compound	symmetry	case	method	remark	result	measured
ordered Mo0.5W0.5Se2	P-6m2	neutral vacancy on the Mo sublattice, 24 atoms/cell	HSE03	doubtful: the step to a band edge, which was taken from another method's bands, may not hold here	calculated largest energy gap near the Fermi level 0.413 eV; calculated ε(lowest unoccupied) − ε(highest occupied) 0.000 eV	Mo0.5W0.5Se2 (monolayer, P63/mmc): optical gap 1.57 eV (monolayer, 300 K, photoluminescence)
CoCdAs	P4/nmm	(100) surface, 8.0 Å film	DFT (PBE)	-	vacuum work function 4.3 eV	-
GaKF4	I-4m2	Ga-site Zn, 1 in every 5 substituted	DFT (PBEsol)	-	calculated largest energy gap near the Fermi level 4.201 eV; calculated ε(lowest unoccupied) − ε(highest occupied) 0.543 eV	-
SnZnO3	C2/m	-	DFT (PBEsol)	-	bulk elastic modulus 129 GPa	-
SnSiO4	Cmmm	-	HSE06+D3(BJ)	-	calculated largest energy gap near the Fermi level 4.070 eV; calculated ε(lowest unoccupied) − ε(highest occupied) 4.070 eV	-
inverse Heusler RuMn2Si	-	(110) slab, slab thickness = 6.1 Å	DFT (PBEsol)	doubtful	vacuum work function 4.8 eV	-
Ge7Si3	Cm	Ga substituting for Si (site 2 of 3), 1 in 9	DFT (PBEsol)	doubtful: it includes the strain energy of another functional's geometry	energy of substitution 0.1 eV	-
Zn6S4TeSe	R3	Zn-site Al (next to 3 S and 1 Te), 1 in every 12 substituted	DFT (PBEsol)	-	energy of substitution 1.0 eV	-
alpha-cristobalite SiO2	-	(100) slab, slab thickness = 10.1 Å	r²SCAN+D4	-	ionization potential (IP) 7.3 eV	SiO2 (amorphous): ionisation energy 9.4 eV
anti-CdCl2-type Cs2O	R-3m	(11-20) slab, slab thickness = 10.3 Å	HSEsol	-	ionization potential (IP) 2.8 eV	-
HfSiC2	P63mc	neutral interstitial H atom, +0.8% biaxial strain in the (0001) plane of the ordered structure, 32-atom supercell	HSE06 hybrid DFT	doubtful	net spin magnetization integrated over the cell 0.500 μB; maximum local spin moment 0.052 μB	-
WTiC	P3m1	(11-20) slab, slab thickness = 4.5 Å	DFT (PBEsol)	-	γ_surf 3.5 J/m2	-